DFT results

strontium yttrate (SrY$_{2}$O$_{4}$) [Pnma]
functional: r²SCAN
volume: 14.6 Å³/atom
experiment: volume 14.58 Å³/atom (diffraction)

sodium bismuth disulfide (NaBiS$_{2}$) [I4$_{1}$/amd]
functional: r²SCAN
volume: 23.5 Å³/atom

rhodium orthovanadate (RhVO$_{4}$) [P-42$_{1}$m]
functional: r²SCAN
volume: 10.1 Å³/atom

intermetallic ZrFeAl [Imma]
functional: r²SCAN
volume: 16.2 Å³/atom

calcium magnesium oxide Ca$_{6}$MgO$_{7}$ [R-3]
functional: r²SCAN
volume: 13.2 Å³/atom

TiLa$_{4}$O$_{4}$Se$_{4}$ [C2/m]
functional: HSE06
volume: 22.0 Å³/atom

SnMgTlRbO$_{4}$ [R3c]
functional: HSE06
volume: 18.4 Å³/atom

niobium carbide Nb$_{7}$C$_{6}$ [C2/m]
functional: r²SCAN
volume: 12.1 Å³/atom

Mo$_{3}$Ta$_{2}$Mg$_{2}$Si$_{2}$N$_{10}$ [R3m]
functional: r²SCAN
volume: 10.3 Å³/atom

barium yttrium sulfide BaYS$_{2}$ [R-3m]
functional: r²SCAN
volume: 25.9 Å³/atom

Ta$_{8}$As$_{3}$Se [P4mm]
functional: r2SCAN+rVV10
volume: 17.8 Å³/atom

Zr12Co4As13 [P-3m1]
functional: r²SCAN
volume: 18.9 Å³/atom

Y$_{2}$TeO$_{6}$ [P2$_{1}$2$_{1}$2$_{1}$]
functional: r²SCAN
volume: 13.2 Å³/atom
experiment: volume 13.08 Å³/atom (293 K, diffraction)

actinium nickel nitride Ac$_{2}$NiN [Cmcm]
functional: r²SCAN
volume: 23.0 Å³/atom

ScHfAsP [R3m]
functional: r2SCAN+rVV10
volume: 18.9 Å³/atom

Sn$_{2}$Mg$_{6}$NaK$_{3}$O$_{12}$ [C2/m]
functional: r2SCAN+rVV10
volume: 11.5 Å³/atom